First-principles data

## SnSi7 [P-43m], +1% biaxial strain in the (001) plane
HSE06 results
theoretical direct gap E_g,dir: 0.707 eV

## alpha-quartz SiO2, +2.4% biaxial strain in the (0001) plane, other dimensions held
PBEsol+D3(BJ) results
theoretical direct gap E_g,dir: 6.060 eV
observed: unstrained SiO2 (P42/mnm): optical gap 8.75 eV (single crystal, 290 K, optical absorption threshold)